HSE03 gives Mg2Cd3S3Se2 [R3m] (-1.5% biaxial strain in the (0001) plane) a calculated E_g of 1.68 eV.
HSE03 gives MoNiAl2 [Fm-3m] (remark: without LO-TO splitting) a highest-frequency Γ mode without LO–TO splitting of 329 cm-1.
HSE06 hybrid DFT gives NiCu2 intermetallic [P-3m1] (+1.5% uniaxial strain along [11-20]) a calculated E_g of 0.00 eV.
HSE06 hybrid DFT gives ordered Sn0.5Ge0.5S2 [I-4] (+3% biaxial strain in the (100) plane) an atomic volume of 28.4 Å3/atom.
PET-OMat-S+D3(BJ) (machine-learned potential) gives SbSe [P-3m1] an atomic volume of 27.0 Å3/atom.
DFT (PBEsol) predicts that SrS2 [C2/c] (remark: doubtful) has an ε_s of 10.4.
Experiment gives unstrained PbO (P4/nmm) a smallest direct gap of 2.84 eV (300 K, optical absorption). mTASK predicts that α-PbO (+3% biaxial strain in the (110) plane) has a calculated minimum direct energy gap of 3.409 eV.
HSE06 hybrid DFT gives Ba2YZrO6 [C2/m] (+1.2% biaxial strain in the (001) plane) an atomic volume of 16.0 Å3/atom.